Calculations on zinc-blende SiGe in F-43m (+0.8% biaxial strain in the (001) plane) with DFT-PBEsol (remark: without LO-TO splitting) yield a highest zone-center phonon frequency of 402 cm⁻¹. In the lab, Si0.5Ge0.5 (diamond-type random alloy, Fd-3m) shows a highest zone-centre phonon of 490 cm⁻¹ (film, 300 K, Raman scattering).

Calculations on LaSbAl2O6 in I-42m with DFT-PBEsol yield a volume of 10.6 Å³ per atom.

With HSE06@PBE, we obtain for GeH2 in P4_32_12 (+3.38% shear strain between [100] and [001]) a computed band gap of 1.51 eV.

With DFT (r2SCAN), we obtain for ordered NbAs0.5P0.5 in Cm a volume of 16.7 Å³ per atom.